Cs₂AgCuBr₆ [I4/mmm] by MN12-SX => calculated lowest direct band-gap energy E_dir 0.548 eV
V3MoC4 [P4/mmm], on the lattice of V3CrC4 by GGA-PBEsol => compression modulus 432 GPa
RuAg₄Cu₅ [P3m1] by GGA-PBEsol => volumetric mass density 10.19 g/cm^3, mean nearest-neighbor separation 2.616 Å, lattice constant a 2.701 Å, c-axis length 21.93 Å, mean bond length between the Ru site and its 12 nearest neighbours 2.712 Å
beta-plumbous oxide, under 2 GPa by rev-vdW-DF2 => calculated lowest direct band-gap energy E_dir 2.014 eV [experiment: PbO (P4/nmm) at ambient pressure: smallest direct gap 2.84 eV (300 K, optical absorption)]
AgAlO2 [Pna21], +0.5% uniaxial strain along [010] by rev-vdW-DF2 => calculated band gap E_g 0.83 eV [experiment: AgAlO2 (Pna21): optical gap 2.95 eV (at an unstated temperature, on a powder)]
CaFe4Sb12 [Im-3], no spin by SCAN (remark: doubtful: it includes the strain energy of another functional's geometry) => E − E_FM (reference started ferromagnetic) 116.1 meV per Fe atom
MnRh5Ag2 [I4/mmm] by HSE (remark: not the ground state) => N(E) within ~0.2 eV of E_F 0.642 states/eV per atom, spin polarization P close to the Fermi level 19.12 %, highest spin magnetic moment among all atomic sites 4.091 μ_B
C4H8N10O8 [P-1], -1.6% biaxial strain in the (010) plane by DFT-LDA (remark: doubtful) => electron effective mass 4.61 m_e
Ga₂STe₂ [Imm2] by r²SCAN => v_t (polycrystal) 1.960 km s⁻¹, Debye temperature derived from elastic moduli 209.6 K
TiIrSi [Pnma] by r²SCAN => volumetric mass density 10.27 g/cm^3, mean nearest-neighbor separation 2.481 Å, lattice constant a 6.258 Å, b lattice parameter 3.851 Å, c-axis length 7.199 Å, mean bond length between the Ti site and its 15 nearest neighbours 2.929 Å
CsRbTeSe [P3m1] by GGA-PBEsol (remark: doubtful) => hole eff. mass (directional harmonic avg.) 1.338 m_e
V₂Zr₃S₃Se₇ [P3m1] by rev-vdW-DF2 => volumetric mass density 5.155 g/cm^3, mean nearest-neighbor separation 2.580 Å, lattice constant a 3.600 Å, c-axis length 29.41 Å, mean bond length between the Zr site and its 6 nearest neighbours 2.649 Å
AgGa2PSe2 [I-4m2], +1% biaxial strain in the (001) plane by HSE => lattice constant a 3.960 Å, c-axis length 18.10 Å, volumetric mass density 5.106 g/cm^3, mean nearest-neighbor separation 2.448 Å, smallest first-neighbour distance of phosphorus 2.383 Å, maximum first-shell bond length around phosphorus 2.383 Å
Ta₄RuFe₃ [P4/mmm] by GGA-PBEsol => lowest Γ-point phonon frequency excluding acoustic modes (imaginary reported as negative) 100.9 cm⁻¹
VIr4Pd3 [I4/mmm] by PET-OMat-S (machine-learned potential) => Voigt–Reuss–Hill shear modulus 123.5 GPa, VRH Young's modulus 318.1 GPa, C11 379.8 GPa, C12 188.0 GPa, C13 190.3 GPa, C33 352.0 GPa
Mg₂AgBr₅ [Cmcm] by vdW-DF2 => electron effective mass 0.30 m_e
AlSBr [P3m1] by rev-vdW-DF2 => E_form -1.27 eV atom⁻¹
Na₂SrSe₂ [P3̄m1], (112̄0) plane strained biaxially by -2% by GGA-PBEsol => hole eff. mass (directional harmonic avg.) 0.684 m_e, strain-induced change in total energy 4.950 meV per atom, mean in-plane stress (negative in compression) -1.320 GPa
C₆H₁₂As₂O₈ [P1̄] by r2SCAN+D3(BJ) (remark: doubtful) => hole eff. mass (directional harmonic avg.) 7.371 m_e
LaZnGe2 [P21/m] by GGA-PBEsol => average volume per atom 20.8 Å³ per atom
Ta₆AgAu [Pm3̄] by PET-MAD-S 1.6 (machine-learned potential) => speed of sound (longitudinal, polycrystalline) 3.886 km s⁻¹, v_t (polycrystal) 1.851 km s⁻¹, Debye temperature derived from elastic moduli 237.6 K
LaTiAl₂O₆ [P4/mmm] by PBEsol+DMFT => largest screened d-shell local moment in the paramagnetic phase 0.985 μ_B, largest equal-time local magnetic moment of any d shell 1.273 μ_B
C₈H₇Cl₄N₂O₂ [P2₁/m], under 1.5 GPa by r2SCAN+rVV10 => N(E) within ~0.4 eV of E_F 0.044 states/eV per atom
K₅AuAs₂ [R3̄m] by GGA-PBEsol => average volume per atom 31.3 Å³ per atom [experiment: K5AuAs2 (P63/mmc): volume 34.15 Å³/atom (diffraction)]
ZrCrRh2 [Pmmm] by r²SCAN => magnetic moment 0.00 μ_B/atom
CuVO₃ [Im3̄], (111) plane strained biaxially by +0.8% by DFT-LDA => N(E) within ~0.4 eV of E_F 0.555 states/eV per atom
HgSnGePAs [Pm] by r2SCAN+rVV10 => N(E) within ~0.2 eV of E_F 0.046 states/eV per atom
In₂Ga₅P₃As₄ [R3m], under 3 GPa by r²SCAN => average volume per atom 22.4 Å³ per atom
bismuth monotelluride [Fm3̄m], (001) plane strained biaxially by -1.5% by OFR2 => average volume per atom 31.9 Å³ per atom [experiment: unstrained BiTe (Fm-3m): volume 33.85 Å³/atom (diffraction)]
Nb5CrC3N3 [P3m1] by PET-OMat-S (machine-learned potential) => lowest Γ-point phonon frequency excluding acoustic modes (imaginary reported as negative) 77.69 cm⁻¹
Cu₇Ag [P6̄m2] by GFN1-xTB (tight binding) => average volume per atom 14.6 Å³ per atom
RbBe₄As₃ [P4/mmm] by AM05 => E_form -0.21 eV atom⁻¹